First-principles data

At the DFT-HSE06 level, cubic Ca<sub>2</sub>Sn (remark: without LO-TO splitting) shows a highest Γ-point phonon frequency of 176 cm^-1.

According to DFT-r2SCAN, trigonal Mg<sub>2</sub>HgZn<sub>5</sub>Se<sub>8</sub> in P3m1, No. 156 (constrained to the Mg<sub>2</sub>HgZn<sub>5</sub>S<sub>8</sub> lattice) has a calculated band-gap energy of 1.43 eV.

At the DFT-r2SCAN level, tetragonal Mg<sub>3</sub>GeSe<sub>4</sub> in I-42m, No. 121 shows a volume per atom of 27.6 Å³ per atom.

According to DFT-HSE06, rhombohedral CsLaO<sub>2</sub> in R-3m, No. 166 has a calculated band-gap energy of 3.99 eV.

At the PET-MAD-S 1.6 (machine-learned potential) level, cubic Cu<sub>7</sub>P in Fm-3m, No. 225 shows a VRH shear modulus G of 47.16 GPa, a modulus of elasticity (Hill average) of 127.5 GPa, a C<sub>11</sub> of 176.1 GPa, a C<sub>12</sub> of 126.0 GPa, a C<sub>44</sub> of 72.00 GPa and a Poisson's ratio (Voigt–Reuss–Hill average) of 0.351.

At the DFT-PBEsol level, Pb2Zn2STe2Se in Pm (remark: doubtful) shows a mean electronic dielectric constant ε<sub>∞</sub> of 12.64 and a n<sub>avg</sub> (long-wavelength limit, mean over directions) of 3.555.

At the DFT-r2SCAN level, monoclinic In<sub>6</sub>GaAs<sub>3</sub>Sb<sub>4</sub> in Cm, No. 8 (under an applied pressure of 4 GPa) shows a volume per atom of 29.1 Å³ per atom.

According to MS-PBEl, tetragonal NaInGeO<sub>4</sub> in I-4, No. 82 (remark: doubtful: it includes the strain energy of another functional's geometry) has a formation energy from the elements of -1.63 eV atom⁻¹.

At the DFT-PBEsol level, tetragonal Ga<sub>2</sub>GeTe in I-42d, No. 122 shows a formation energy from the elements of -0.16 eV atom⁻¹.

According to SCAN, BePb3S2Te2 in R3m (remark: doubtful: it includes the strain energy of another functional's geometry) has a formation energy from the elements of -0.36 eV atom⁻¹.

According to mBEEF, CaAgZnSi2 in I-4m2 has a density of states within about 0.2 eV of the Fermi energy of 0.190 states/eV per atom.

At the Stillinger-Weber (force field) level, HgZnCdSe3 in Cc (+2% uniaxial strain along [010]) (remark: without LO-TO splitting) shows a highest Γ-point phonon frequency of 308 cm^-1.

At the PET-OMAD-S+D3(BJ) (machine-learned potential) level, trigonal Al<sub>6</sub>P<sub>5</sub>As in P3m1, No. 156 shows a frequency of the lowest Γ-point optical mode (negative values denote imaginary frequencies) of 51.93 cm^-1, a κ<sub>l</sub>,avg (300 K) of 40.50 W m-1 K-1, an in-plane (⊥ c) lattice thermal conductivity at 300 K of 46.88 W m-1 K-1, a c-axis lattice thermal conductivity at 300 K of 27.73 W m-1 K-1 and an isotopically pure lattice thermal conductivity κ<sub>pure</sub> at 300 K, averaged over x, y and z of 40.50 W m-1 K-1.

At the PET-OMAD-S (machine-learned potential) level, 8H-SiC (+1.5% axial strain in the [1-100] direction) shows a volume per atom of 10.5 Å³ per atom. When unstrained SiC (8-layer polytype, P63mc) is measured, the volume is 10.34 Å³/atom (diffraction).

According to AM05, rhombohedral Pb<sub>7</sub>S<sub>2</sub>Se<sub>3</sub>Te<sub>2</sub> in R3m, No. 160 has a calculated band-gap energy of 0.68 eV.

According to PET-OMat-S (machine-learned potential), rhombohedral Ca<sub>2</sub>BiBr in R-3m, No. 166 has a frequency of the lowest Γ-point optical mode (negative values denote imaginary frequencies) of 23.55 cm^-1.

According to rev-vdW-DF2, cubic ordered PdIn<sub>0.5</sub>Al<sub>0.5</sub> in Fm-3m, No. 225 has a calculated band-gap energy of 0.00 eV.

At the HSE12s level, monoclinic SrVP<sub>2</sub>O<sub>8</sub> in C2/m, No. 12 shows a magnetization M of 0.08 Bohr magnetons per atom.

According to PET-MAD-S 1.6 (machine-learned potential), trigonal Pb<sub>3</sub>SeTe<sub>2</sub> in P-3m1, No. 164 has a formation energy from the elements of -0.57 eV atom⁻¹.

At the DFT-PBEsol level, monoclinic Rb<sub>2</sub>PdF<sub>2</sub>IBr in Pm, No. 6 (remark: doubtful) shows a static dielectric constant κ of 7.2.

According to DFT-PBEsol, tetragonal Rb<sub>2</sub>CaF<sub>4</sub> in I4/mmm, No. 139 has a calculated E<sub>g</sub>^dir of 6.031 eV.

According to PBEsol+DMFT, orthorhombic NiCuZnAl in Cmm2, No. 35 has a highest long-lived on-site d-electron moment in the paramagnetic (PM) phase of 0.044 Bohr magnetons, a largest instantaneous d-shell magnetic moment of 0.896 Bohr magnetons and a quasiparticle mass renormalisation of 1.104.

At the DFT-r2SCAN level, CuZn2GaTe4 in I-42m (+1.6% biaxial strain in the (100) plane) (remark: without LO-TO splitting) shows a highest Γ-point phonon frequency of 197 cm^-1.

At the r2SCAN+D3(BJ)-ATM level, CsNbO3 in R3m shows a static dielectric constant κ of 11.3.